First-principles data

At the DFT (LDA) level, Rb2Sb2SSe3 (P1) shows a computed largest spacing between adjacent energy levels near the Fermi level of 1.419 eV and a computed E_LUMO − E_HOMO of 1.419 eV.

According to hybrid DFT (HSE06), GdCuO2 (P63/mmc) has a computed largest spacing between adjacent energy levels near the Fermi level of 3.835 eV, a computed E_LUMO − E_HOMO of 3.835 eV and a largest local magnetic moment (spin contribution) of 6.837 Bohr magnetons.

According to hybrid DFT (HSE06), O at the N position (next to 1 In, 3 Sc and 2 Y) in YSc4InN6 (Pm) (1 in 12) has a computed largest spacing between adjacent energy levels near the Fermi level of 1.590 eV and a computed E_LUMO − E_HOMO of 0.000 eV.

According to hybrid DFT (HSE06), Mg at the Cu position in stannite-type Cu2CdSnTe4 (1 in 8) (remark: doubtful) has a computed largest spacing between adjacent energy levels near the Fermi level of 0.557 eV.

At the mBEEF level, Rb8Sn4Te19I (Cm) shows a computed largest spacing between adjacent energy levels near the Fermi level of 0.414 eV and a computed E_LUMO − E_HOMO of 0.000 eV.

According to DFT (r2SCAN), a neutral In vacancy (next to 1 In and 3 Te) in a sheet of In2TeSe (36-atom cell) has a computed largest spacing between adjacent energy levels near the Fermi level of 0.909 eV and a computed E_LUMO − E_HOMO of 0.000 eV.

Measurements on undoped Y3GaS6 (Cmc21) find a band gap of 2.88 eV (powder, optical absorption edge). At the DD-r²SCANH level, In at the Ga position in Y3GaS6 (Cmc21) (1 in 4) shows a computed largest spacing between adjacent energy levels near the Fermi level of 3.544 eV and a computed E_LUMO − E_HOMO of 3.544 eV.

At the DD-RSH-CAM level, Al2TaNbO8 (Cm) shows a computed largest spacing between adjacent energy levels near the Fermi level of 7.006 eV and a computed E_LUMO − E_HOMO of 7.006 eV.

At the rMS-RPBEl level, CaRuO4 (I41) shows a computed largest spacing between adjacent energy levels near the Fermi level of 1.210 eV and a computed E_LUMO − E_HOMO of 0.542 eV.

In experiments on undoped CdSiAs2 (chalcopyrite, I-42d), the band gap is 1.55 eV (at Γ). According to hybrid DFT (HSE06), Hg substituting for Cd in chalcopyrite CdSiAs2 (I-42d) (1 in 10) has a computed largest spacing between adjacent energy levels near the Fermi level of 1.332 eV and a computed E_LUMO − E_HOMO of 1.332 eV.

According to DFT (r2SCAN), a neutral Ba vacancy (6-fold site) in 6H hexagonal perovskite Ba3SrTa2O9 (30-atom cell) has a computed largest spacing between adjacent energy levels near the Fermi level of 4.306 eV and a computed E_LUMO − E_HOMO of 0.000 eV.

At the hybrid DFT (HSE06) level, S at the As position (site 1 of 4) in CdIn4As4Se (R3m) (1 in 16) shows a computed largest spacing between adjacent energy levels near the Fermi level of 0.371 eV and a computed E_LUMO − E_HOMO of 0.000 eV.

According to DD-r²SCANH, a neutral S vacancy in MgZnS2 (I-42d) (32-atom cell) has a computed largest spacing between adjacent energy levels near the Fermi level of 3.599 eV and a computed E_LUMO − E_HOMO of 3.599 eV.

At the HISS level, a neutral S vacancy (site 3 of 3) in Cd6HgS3Te4 (R3m) (42-atom cell) shows a computed largest spacing between adjacent energy levels near the Fermi level of 0.817 eV and a computed E_LUMO − E_HOMO of 0.817 eV.

At the hybrid DFT (HSE06) level, a neutral Al-on-As antisite (site 1 of 3) in Al7P2As3Sb2 (R3m) (56-atom cell) (remark: doubtful) shows a computed largest spacing between adjacent energy levels near the Fermi level of 0.589 eV.

At the hybrid DFT (HSE06) level, Cd at the In position (site 1 of 3) in In3Ga5As8 (Pm) (1 in 6) shows a computed largest spacing between adjacent energy levels near the Fermi level of 0.470 eV and a computed E_LUMO − E_HOMO of 0.000 eV.

At the DD-RSH-CAM+SOC level, a neutral Ge-on-Hf antisite in Hf2SnGeO8 (P2/m) (24-atom cell) shows a computed largest spacing between adjacent energy levels near the Fermi level of 4.782 eV and a computed E_LUMO − E_HOMO of 4.782 eV.

At the DFT-PBEsol level, N at the P position (site 2 of 2) in Ga4P3Sb (I-42m) (1 in 12) shows a computed largest spacing between adjacent energy levels near the Fermi level of 0.650 eV and a computed E_LUMO − E_HOMO of 0.650 eV.

According to rSCAN, Bi substituting for As in Ag3AsS4 (Pmn21) (25% Bi) (remark: doubtful) has a computed largest spacing between adjacent energy levels near the Fermi level of 0.865 eV.

At the GW (G0W0 from HSE06) level, Ge at the Si position (site 1 of 3) in HP2-SiS2 (1 in 12) shows a computed largest spacing between adjacent energy levels near the Fermi level of 4.505 eV and a computed E_LUMO − E_HOMO of 4.505 eV.

At the HSE06+D3(BJ) level, a neutral S-on-Te antisite (site 2 of 2) in TeS (P212121) (32-atom cell) shows a computed largest spacing between adjacent energy levels near the Fermi level of 1.580 eV and a computed E_LUMO − E_HOMO of 1.580 eV.

At the HISS level, Ti at the Sr position in scheelite-type SrMoO4 (I41/a) (1 in 8) shows a computed largest spacing between adjacent energy levels near the Fermi level of 3.232 eV, a computed E_LUMO − E_HOMO of 2.519 eV, a total spin moment m_s of the cell of 2 Bohr magnetons and a largest local magnetic moment (spin contribution) of 1.603 Bohr magnetons.

At the vdW-DF-cx level, Re substituting for Bi (site 1 of 2) in SrBi2O4 (C2/m) (1 in 8) shows a computed largest spacing between adjacent energy levels near the Fermi level of 1.299 eV and a computed E_LUMO − E_HOMO of 0.369 eV.

As measured, GaN (wurtzite, P63mc) has a band gap of 3.39 eV (298 K). According to PBEsol+U, NaCl-type GaN has a computed largest spacing between adjacent energy levels near the Fermi level of 0.546 eV and a computed E_LUMO − E_HOMO of 0.546 eV.